Simulation summary

- GaSb (gallium antimonide), ε_[111] = +3%, uniaxial: DFT (PBE) (remark: without LO-TO splitting) highest phonon wavenumber at q = 0 (without LO–TO splitting) 209 cm-1 [experiment: GaSb (F-43m): highest zone-centre phonon = 226 cm⁻¹ (by Raman scattering, on a bulk sample)]
- zinc-blende SiGe (F-43m), +0.8% biaxial strain in the (110) plane: DFT (PBEsol) (remark: without LO-TO splitting) highest phonon wavenumber at q = 0 (without LO–TO splitting) 403 cm-1 [experiment: Si0.5Ge0.5 (diamond-type random alloy, Fd-3m): highest zone-centre phonon = 490 cm⁻¹ (film, 300 K, Raman scattering)]
- orthorhombic cadmium zinc sulfide Cd₂ZnS₃ (Imm2), at a pressure of 6 GPa: r²SCAN+D4 (remark: without LO-TO splitting) highest phonon wavenumber at q = 0 (without LO–TO splitting) 359 cm-1
- CoO (P42/mmc), on the lattice of PdO: PET-OMat-S (machine-learned potential) (remark: without LO-TO splitting) highest phonon wavenumber at q = 0 (without LO–TO splitting) 556 cm-1 [experiment: unstrained CoO (Fm-3m): highest zone-centre phonon = 335.2 cm⁻¹ (295 K, infrared reflectivity)]
- Cs2InGaSe4 (I-42m): DFT (LDA) (remark: without LO-TO splitting) highest phonon wavenumber at q = 0 (without LO–TO splitting) 250 cm-1
- L12 LuAl3 (Pm-3m), +2% biaxial strain in the (001) plane, other dimensions held: PET-OMAD-S (machine-learned potential) (remark: without LO-TO splitting) highest phonon wavenumber at q = 0 (without LO–TO splitting) 250 cm-1
- CsCl-type cobalt aluminide: EAM (force field) (remark: without LO-TO splitting) highest phonon wavenumber at q = 0 (without LO–TO splitting) 293 cm-1
- monoclinic vanadium tantalum titanium carbide V₂TaTiC₄ (C2/m): PET-OMat-S (machine-learned potential) (remark: without LO-TO splitting) highest phonon wavenumber at q = 0 (without LO–TO splitting) 707 cm-1
- cubic BiCa₆SbN₂ (Fm-3m): DFT (PBEsol) (remark: without LO-TO splitting) highest phonon wavenumber at q = 0 (without LO–TO splitting) 417 cm-1
- trigonal ordered Ge₀.₇₅Si₀.₂₅ (P3m1), -1.5% biaxial strain parallel to (0001): DFT (LDA) (remark: without LO-TO splitting) highest phonon wavenumber at q = 0 (without LO–TO splitting) 416 cm-1
- rhombohedral InPO₃ (R3m): DFT (LDA) (remark: without LO-TO splitting) highest phonon wavenumber at q = 0 (without LO–TO splitting) 1027 cm-1
- 4H-silicon carbide, +2.4% biaxial strain parallel to (0001): DFT (PBE) (remark: without LO-TO splitting) highest phonon wavenumber at q = 0 (without LO–TO splitting) 878 cm-1 [experiment: unstrained SiC (3C (zinc blende), F-43m): highest zone-centre phonon = 797.5 cm⁻¹ (292 K, FTIR reflectance)]